Simulation summary

When Co2Ni2AlIn3 [I4mm] is calculated with RPBE, the net magnetic moment μ is 0.18 μB per atom. We ran GGA-PBEsol on the FeCo (10-10) surface [R-3m] (d_slab = 3.6 Å) (remark: doubtful) and found that its net magnetic moment μ is 2.26 μB per atom. When the FeMnGe4 (100) surface [I422] (d_slab = 11.9 Å) is calculated with GGA-PBE, the net magnetic moment μ is 0.56 μB per atom. When the CsCl-type CoSi (110) surface (d_slab = 7.8 Å) is calculated with vdW-DF, the net magnetic moment μ is 0.09 μB per atom. When NbTiO4 [F222] is calculated with HSE03, the net magnetic moment μ is 0.11 μB per atom. We ran GGA-PBE on NiCuFe2 [P4/mmm] and found that its net magnetic moment μ is 1.50 μB per atom. We ran PBE+rVV10L on Fe2PBr [P4mm] and found that its net magnetic moment μ is 1.11 μB per atom. We ran GGA-PBEsol on Zr2NiCoO6 [R3] and found that its net magnetic moment μ is 0.50 μB per atom. We ran GGA-PBE on WVGe4 [F222] and found that its net magnetic moment μ is 0.10 μB per atom. When the Fe2O3 (0001) surface [R-3c] (d_slab = 6.6 Å) is calculated with DFT-LDA, the net magnetic moment μ is 0.93 μB per atom. When a freestanding sheet of VZrS4 is calculated with HSEsol, the net magnetic moment μ is 0.17 μB per atom. We ran GGA-PBEsol on the hexagonal FeTe (11-20) surface [P63/mmc] (d_slab = 6.0 Å) and found that its net magnetic moment μ is 0.99 μB per atom. When the scheelite-type CrYO4 (001) surface (d_slab = 11.1 Å) is calculated with GGA-PBEsol, the net magnetic moment μ is 0.17 μB per atom. When FeAl [Pm-3m] is calculated with DFT-LDA, the net magnetic moment μ is 0.34 μB per atom. We ran GGA-PBE on KCrS2 [R-3m] and found that its net magnetic moment μ is 0.75 μB per atom. We ran PBE+rVV10L on D022 Pd3V [I4/mmm] and found that its net magnetic moment μ is 0.11 μB per atom. We ran LDA (VWN) on a (111) film of Fe (about 7 Å thick) and found that its net magnetic moment μ is 2.22 μB per atom. When NiCoO3 [R3c] is calculated with GGA-PBEsol, the net magnetic moment μ is 0.19 μB per atom. We ran GGA-PBE on the B27 FeB (001) surface (d_slab = 8.0 Å) and found that its net magnetic moment μ is 0.90 μB per atom. We ran r²SCAN on a (111) film of Cu (about 10 Å thick, with Ni for the outermost Cu) (remark: doubtful) and found that its net magnetic moment μ is 0.29 μB per atom. When the FeTiB2 (100) surface [Pmn21] (d_slab = 4.5 Å) is calculated with GGA-PBE (remark: not the ground state), the net magnetic moment μ is 0.30 μB per atom. We ran GGA-PBE on the (10-10) surface of CoZn [P63/mmc] (4.5 Å film) and found that its net magnetic moment μ is 0.72 μB per atom. When L21 Co2FeGe is calculated with GGA-PBEsol, the net magnetic moment μ is 1.38 μB per atom. Experiment gives Co2FeGe (Fm-3m) a saturation moment per atom of 1.525 μB (polycrystal, magnetometry). When the PdFe (10-10) surface [P63/mmc] (d_slab = 9.2 Å) is calculated with GGA-PBEsol, the net magnetic moment μ is 1.64 μB per atom.